Calculated properties

We ran PBE on Hf3SiGe2O12 [P2] (remark: doubtful) and found that its direction-averaged hole mass m_h (harmonic mean) is 3.229 m_0.
We ran GLLB-SC on MgZnO2 [P3m1] (+2% biaxial strain in the (0001) plane) and found that its m_e* is 0.32 m_0.
When Y2GeSiO7 [Cm] is calculated with MACE-MPA-0 (machine-learned potential), the V/N is 14.0 Å³/atom.
When tungsten molybdenum telluride (WMoTe4) [P-6m2] is calculated with rev-vdW-DF2 (remark: without LO-TO splitting), the highest-frequency Γ mode without LO–TO splitting is 283 1/cm.
When CrTi2TaC4 [Cmmm] (-1% uniaxial strain along [001]) is calculated with PBE, the magnetic moment per atom is 0.00 μ_B/atom.
We ran PBEsol on AlGaAsSb [P3m1] ((0001)-plane biaxial strain: -2%) and found that its strain component in the direction normal to (0001) is 0.948 %.
When hafnium tungsten oxide (HfWO4) [Pc] (+2% [001] uniaxial strain) is calculated with PBEsol, the cell length a is 5.001 Å, the lattice parameter b is 4.962 Å, the c-axis length is 5.402 Å, the crystal density is 10.84 g/cc, the mean nearest-neighbour distance is 2.039 Å and the shortest W nearest-neighbour distance is 1.974 Å.
We ran HSE06@PBE on indium aluminum phosphide (InAlP2) [P3m1] (+3% [1-100] uniaxial strain) and found that its calculated E_gap is 1.61 eV. Experimentally, In0.5Al0.5P (zincblende random alloy, F-43m) has a smallest direct gap of 2.6 eV (film, low-temperature optical absorption).
We ran PBEsol on ZrPN3 [Amm2] and found that its calculated minimum vertical band gap is 0.580 eV.
We ran PBE on hafnium tantalum boride (Hf6TaB7) [C2/m] (at the lattice parameters of Hf6TaC7) and found that its mean nearest-neighbour distance is 2.289 Å and its avg. NN distance at the B site (6 neighbors) is 2.310 Å.
When cadmium mercury selenide (Cd2HgSe3) [P3m1] is calculated with PET-OMAD-S (machine-learned potential), the c44 is 12.21 GPa, the VRH Poisson's ratio is 0.373, the isotropic aggregate V_P is 3.284 km s⁻¹, the transverse acoustic velocity v_T in polycrystalline form is 1.479 km s⁻¹ and the elastic-constant Debye temperature T_D is 162.9 K.
When scandium indium aluminum nitride (ScIn3Al2N6) [P3m1] is calculated with PET-OMAD-S (machine-learned potential), the c44 is 51.05 GPa, the VRH Poisson's ratio is 0.327, the isotropic aggregate V_P is 6.537 km s⁻¹, the transverse acoustic velocity v_T in polycrystalline form is 3.317 km s⁻¹ and the elastic-constant Debye temperature T_D is 464.1 K.
When Li2NiH4 [I4/mmm] (on the lattice of Li2PdH4) is calculated with PBEsol, the c13 is -1.88 GPa, the c33 is 58.00 GPa, the c44 is 5.38 GPa and the VRH Poisson's ratio is 0.235.
We ran PBE+U on cesium potassium chromium fluoride (CsK3Cr2F12) [P-4m2] and found that its magnetic moment per atom is 0.22 μ_B/atom.
We ran AM05 on ZrMoWTiO8 [Pm] and found that its average DOS within approximately ±0.4 eV of the Fermi level is 0.520 states/eV per atom and its spin polarization around the Fermi energy is 11.71 %.
When zinc-blende mercuric selenide ((001)-plane biaxial strain: +1.5%) is calculated with r2SCAN+SOC, the V/N is 29.4 Å³/atom. When unstrained HgSe (F-43m) is measured, the volume is 28.15 Å³/atom (diffraction).
We ran SevenNet-l3i5 (machine-learned potential) on V2Ta5C6Si [R3m] and found that its V/N is 11.4 Å³/atom.
We ran PBE on BiScCaTe2Se2 [P2/m] (remark: doubtful) and found that its m_e* is 0.46 m_0.
We ran SevenNet-0 (machine-learned potential) on Mg3Zn5O8 [P3m1] (+2% uniaxial strain along [1-100]) and found that its V/N is 12.4 Å³/atom.
When potassium indium gallium chloride (K2InGaCl6) [Fm-3m] (at the lattice parameters of K2AuGaCl6) is calculated with LDA (remark: doubtful), the average DOS within approximately ±0.2 eV of the Fermi level is 0.051 states/eV per atom.
When strontium nickel arsenide (SrNi2As2) [I4/mmm] is calculated with SevenNet-0 (machine-learned potential), the V/N is 18.0 Å³/atom.
We ran PET-OMat-S (machine-learned potential) on Si5C3Ge2 [Cm] ([001] axis strained by +3.6%, remaining dimensions unchanged) and found that its strain energy per atom is 10.66 meV atom⁻¹ and its uniaxial stress (tension positive) is 4.944 GPa.
We ran PBE on ruthenium(IV) oxide (RuO2) [I41/amd] and found that its V/N is 12.3 Å³/atom. Measurements on RuO2 (P42/mnm) find a volume of 10.45 Å³/atom (diffraction).
We ran PBE on titanium molybdenum nitride (TiMoN) [I41md] (-1.2% [100] uniaxial strain) and found that its calculated E_gap is 0.00 eV.
We ran PBEsol on Eu2AgCuSb2 [P-6m2] and found that its crystal density is 8.229 g/cc, its mean nearest-neighbour distance is 2.865 Å, its cell length a is 4.592 Å, its c-axis length is 7.944 Å and its avg. NN distance at the Sb site (3 neighbors) is 2.651 Å.
We ran revPBE on galena (PbS) [Fm-3m] (-1.2% uniaxial strain along [001]) and found that its V/N is 27.7 Å³/atom. Experimentally, unstrained PbS (Fm-3m) has a volume of 25.91 Å³/atom (150 K, diffraction).
When Zr2Co2In [P4/mbm] is calculated with LDA (remark: doubtful: it includes the strain energy of another functional's geometry), the formation energy is -0.43 eV/atom.
We ran GFN1-xTB (tight binding) on SnSi3Ge4 [P3m1] and found that its average DOS within approximately ±0.2 eV of the Fermi level is 0.089 states/eV per atom.
When lithium bismuth titanium oxide (LiBiTi2O6) [P4/mmm] is calculated with MACE-MPA-0 (machine-learned potential) (remark: without LO-TO splitting), the highest-frequency Γ mode without LO–TO splitting is 785 1/cm.
When ruthenium cobalt silicide (RuCo4Si10) [I4/mmm] ((001)-plane biaxial strain: +1%) is calculated with PBE, the cell length a is 3.814 Å, the c-axis length is 27.50 Å, the crystal density is 5.127 g/cc, the mean nearest-neighbour distance is 2.331 Å, the shortest Si nearest-neighbour distance is 2.317 Å and the distance from Si to its farthest first-shell neighbor is 2.697 Å.
We ran SevenNet-l3i5 (machine-learned potential) on Zn3S2Se [P3m1] and found that its V/N is 21.4 Å³/atom.
When spinel ZnIn2O4 [Fd-3m] (-2.4% uniaxial strain along [001]) is calculated with WC, the calculated E_gap is 1.22 eV.